3C-SiC (F-43m), -2% uniaxial strain along [110]
functional: DFT-PBEsol
electron effective mass: 0.29 electron masses
experiment: unstrained SiC (3C, F-43m): electron mass = 0.32 m_e (conductivity)

cubic ReO3, external pressure of 10 GPa
functional: SevenNet-0 (machine-learned potential)
volume: 13 Å³ per atom
experiment: ReO3 (Pm-3m) at ambient pressure: volume = 13.02 Å³/atom (diffraction)

HfSiC2 (R3m)
functional: DFT-PBEsol
computed smallest direct gap: 1.206 eV

LiGaS2 (I-42d)
functional: PET-OMAD-S (machine-learned potential)
bulk modulus: 45 GPa

TiSi2C3 (I-4m2)
functional: DFT-PBEsol
volume: 11 Å³ per atom

fluorite-type PtGa2 (Fm-3m), (110)-plane biaxial strain: -2%
functional: PET-OMAD-S (machine-learned potential)
energy relative to the unstrained cell: 6.553 meV/atom
mean in-plane stress, positive in tension: -3.079 GPa

α-Mg3Sb2
functional: DFT-PBEsol
remark: without LO-TO splitting
highest zone-center phonon: 246 cm⁻¹

cubic CsCdCl3 (Pm-3m)
functional: GW (G0W0@PBE)
computed smallest direct gap: 4.228 eV
experiment: CsCdCl3 (P63/mmc): optical gap = 4.75 eV (optical absorption)